Simulation summary

HSE06+D3 predicts that hafnium triselenide in Cmcm, No. 63 has a calculated smallest direct gap of 1.232 eV.
HSE06 hybrid DFT gives GeHfO3 in Pm-3m, No. 221 a calculated smallest direct gap of 2.861 eV.
LAK gives PtZr3S6Se2 in R-3m (+0.8% uniaxial strain along [0001]) a calculated smallest direct gap of 0.919 eV.
PBE0 gives In4AlP3As2 in Imm2, No. 44 a calculated smallest direct gap of 1.779 eV.
HSE06+D3 predicts that C2H10N2OTe3W in P21/c has a calculated smallest direct gap of 1.950 eV.
rSCAN predicts that gamma-nitrogen (N) has a calculated smallest direct gap of 7.430 eV. As measured, N2 (Pa-3) has an optical gap of 8.5 eV (film, 6 K, VUV absorption).
r²SCAN+rVV10 predicts that Au4AlGa3O8 in P1, No. 1 has a calculated smallest direct gap of 0.299 eV.
DSH gives K2CaPbI6 in Fm-3m, No. 225 (in the K2CaPbBr6 lattice) a calculated smallest direct gap of 4.500 eV and a median energy of the optical transitions of 7.556 eV.
r2SCAN meta-GGA gives InGa5AsSb5 in P3m1 (+2.4% uniaxial strain along [0001], other dimensions held) (remark: doubtful: the gap is so narrow that the bands may be crossed or inverted) a calculated smallest direct gap of 0.033 eV.
r²SCAN+D3(BJ) predicts that carbon monoxide in Pnma, No. 62 has a calculated smallest direct gap of 6.096 eV.
rev-vdW-DF2 gives In2Ga4Te3S3 in Cm (+2.25% shear strain between [010] and [001]) a calculated smallest direct gap of 0.923 eV.
HSE06+D3 gives C24H18N6 in P-1, No. 2 a calculated smallest direct gap of 0.631 eV.